Computed values

At the DFT-PBEsol level, trigonal ScInGa₂O₆ (P-3m1) shows an elastic stiffness c13 of 141.9 GPa, an elastic stiffness c33 of 277.9 GPa and an elastic stiffness c44 of 99.04 GPa.
At the rSCAN level, bcc wolfram shows a V/N of 15.9 Å³/atom. Experiment gives it a volume of 15.85 Å³/atom (298 K, diffraction).
At the DFT (LDA) level, a two-dimensional crystal of monoclinic CdFeBr₄ (C2/m) (N = 2 layers) shows a DOS near EF (about ±0.2 eV) of 1.086 states/eV per atom, a spin polarization near the Fermi level of -100 % and a largest on-site spin moment of 3.357 μB.
At the DFT-PBEsol level, a (100)-oriented surface of tetragonal PNbS₄ (I-4) (8.4 Å thick layer) (remark: doubtful: the cells may differ in a second way, such as a distortion that only some of them made, so their differences needn't come from the stated change) shows a surface formation energy of 0.26 J/m^2.
According to DFT-PBE, a (110)-oriented surface of tetragonal silicon(IV) sulfide (I-42d) (10.0 Å thick layer) has an E_vac − E_CBM of 4.30 eV.
At the r²SCAN+D3(BJ) level, a neutral S vacancy (site 2 of 3) in orthorhombic ordered MoS₁.₅Se₀.₅ (Pmm2) (simulation box of 24 atoms) shows an average outward movement of the atoms coordinating the defect site of -0.026 Å and a max. displacement of host atoms of 0.049 Å.
At the DFT (LDA) level, a (100)-oriented surface of tetragonal Cd₂ZnSSe₂ (I-4m2) (6.3 Å thick layer) shows an E_vac − E_CBM of 4.25 eV.
At the DFT-PBEsol level, a (110)-oriented surface of orthorhombic Rb₂Se₃ (Cmc2₁) (18.7 Å thick layer) shows an avg. NN distance rNN of 2.790 Å, a film thickness t from the outermost nuclear positions of 17.79 Å and a separation of the closest pair of atoms of 2.380 Å.
At the MACE-MPA-0 (machine-learned potential) level, a (100)-oriented surface of monoclinic Pd₂Ni₃ (C2/m) (11.2 Å thick layer) shows a surface formation energy of 1.98 J/m^2.
According to WC, a sheet of BN has an E_vac − E_VBM of 5.89 eV.
According to revTPSS, Sb substituting for Hf (site 2 of 4) in Hf6CN5 (P2/m) (16.7% Sb) has a DOS near EF (about ±0.4 eV) of 0.270 states/eV per atom.
At the DFT-r2SCAN level, the (11-20) surface of MnFeNi (P3m1) (4.9 Å film) (remark: doubtful) shows a DOS near EF (about ±0.2 eV) of 1.587 states/eV per atom.
According to DFT (LDA), Pb on the Ga site in rhombohedral ordered In₀.₅Ga₀.₅N (R3m) (on 1 of 7 sublattice sites) (remark: doubtful: it includes the strain energy of another functional's geometry) has a ΔE_sub of 2.69 eV.
According to DFT-PBEsol, a neutral O vacancy (next to 2 Ti) in monoclinic ordered PbZr₀.₅Ti₀.₅O₃ (Pm) (simulation box of 30 atoms) has a calculated largest eigenvalue gap in the neighborhood of the Fermi level of 1.333 eV and a calculated HOMO-LUMO energy gap ΔEHL of 0.830 eV.
According to DFT-PBE, a (100)-oriented surface of monoclinic Ti₅C₂N₃ (C2/m) (17.5 Å thick layer) has a DOS near EF (about ±0.2 eV) of 0.438 states/eV per atom.
According to PW91, a (010)-oriented surface of orthorhombic In₂AlP₃ (Imm2) (18.2 Å thick layer) (remark: doubtful: it includes the strain energy of another functional's geometry) has a surface formation energy of 0.62 J/m^2.
According to PBE+D3(BJ), triclinic ordered Ta₀.₅Nb₀.₅WS₄ (P1) has a mean nearest-neighbour (NN) distance of niobium for a coordination number of 6 of 2.451 Å.
According to DFT-PBEsol, triclinic ordered Si₀.₅Ge₁.₅N₂O (P1) has a GH of 67.02 GPa, an E_VRH of 160.3 GPa, a highest Gamma-point phonon wavenumber of the calculated cell of 974.0 1/cm, a mixing energy relative to Si₂N₂O and Ge₂N₂O in the Cmc21 structure of 1.596 meV atom⁻¹, a Poisson's ratio νH in the Hill approximation of 0.196 and a longitudinal acoustic velocity (polycrystalline average) of 6.531 km/s.
According to LAK, a neutral H vacancy in tetragonal lutetium dihydride (I4/mmm) (H-rich chemical potentials, 24 atoms per supercell, biaxial ε∥ = -2% in (001)) (remark: doubtful: it includes the strain energy of another functional's geometry) has a formation enthalpy of 1.38 eV.
According to DFT-PBEsol, Cu on the Ag site in L12-ordered AgAu₃ (on 1 of 8 sublattice sites) has a ΔE_sub of 0.15 eV.
At the DFT-PBE level, the (11-20) surface of Ti3NbAl2C2 (P3m1) (7.7 Å film) shows an avg. NN distance rNN of 2.237 Å, a film thickness t from the outermost nuclear positions of 6.107 Å and a separation of the closest pair of atoms of 2.009 Å.
At the optB86b-vdW level, a two-dimensional crystal of hexagonal SnSSe (P6₃mc) (N = 4 layers) (remark: doubtful) shows an E_vac − E_VBM of 6.49 eV.
At the PW91 level, orthorhombic CoCuSi₂ (Pmn2₁) shows a DOS near EF (about ±0.2 eV) of 0.394 states/eV per atom.
According to DFT-PBEsol, a (010)-oriented surface of monoclinic RbAgHfTe₃ (P2₁/m) (4.2 Å thick layer) has a calculated Eg of 1.42 eV.